Simulation summary

formula & space group & functional & V/N [Å^3/atom] & lab value \\
\hline
Fe6 Ge4 Hf1 Si2 & #191 & r2SCAN meta-GGA & 13 & - \\
Fe5 Ni6 Si1 & #47 & r2SCAN meta-GGA & 11 & - \\
lithium niobite (LiNbO$_{2}$) & - & r2SCAN+rVV10 & 9 & volume 9.66 Å³/atom (diffraction) \\